Simulation summary

We ran DFT-HSE06 on 1T-titanium disulfide (biaxially strained by -1% in the (0001) plane) (remark: doubtful: the step to a band edge, which was taken from another method's bands, may not hold here) and found that its computed band gap is 0.43 eV. In the lab, unstrained TiS2 (CdI2 type, P-3m1) shows a band gap of 0.3 eV (single crystal). We ran r²SCAN+rVV10 on monoclinic lithium niobate [C2/m] (uniaxial [010] strain of +1%, laterally clamped) and found that its computed band gap is 3.96 eV. As measured, unstrained LiNbO3 (R3c) has an optical gap of 3.7 eV (298 K). We ran DFT-PBEsol on a sheet of Bi₃SbSe₆ (uniaxially strained in-plane by -1%, normal to a shortest lattice vector) and found that its computed band gap is 0.72 eV. We ran MS2 on Cs2CdSnBr5Cl [Amm2] and found that its computed band gap is 0.70 eV. When MgCdZnO3 [Imm2] (+1.5% uniaxial strain along [100]) is calculated with PBE0@PBE, the computed band gap is 2.96 eV. When cubic Zr-Co compound ZrCo₂ [Fd3̄m] is calculated with rSCAN, the computed band gap is 0.00 eV. When KI [Fm-3m] is calculated with HSE06@PBE, the computed band gap is 4.83 eV. In the lab, KI (Fm-3m) shows a band gap of 6.2 eV (rocksalt). We ran GW (G0W0 from PBE) on In2PAs [P-4m2] (at 0.5 GPa) and found that its computed band gap is 0.66 eV.